Simulation summary

We ran r2SCAN+rVV10 on ordered ZrI0.5Br1.5 (Pmn21, No. 31) and found that its crystal density is 5.52 g cm⁻³, its energy relative to competing phases is 32 meV atom⁻¹ and its cohesive energy is 4.34 eV per atom. We ran r2SCAN+rVV10 on Rb2S3 (Cmc21) and found that its shear modulus is 10 GPa and its modulus of elasticity in tension is 25 GPa. We ran r2SCAN+rVV10 on the lithium silver yttrium bromide Li2AgYBr6 (C2, No. 5) and found that its crystal density is 4.32 g cm⁻³, its energy relative to competing phases is 12 meV atom⁻¹ and its cohesive energy is 3.59 eV per atom. In experiments on Sc2MgGa2 (P4/mbm), the volume is 20.07 Å³/atom (293 K, diffraction). When Sc2MgGa2 intermetallic (P4/mbm, No. 127) is calculated with GGA-PBE, the cell volume per atom is 20.1 Å3/atom.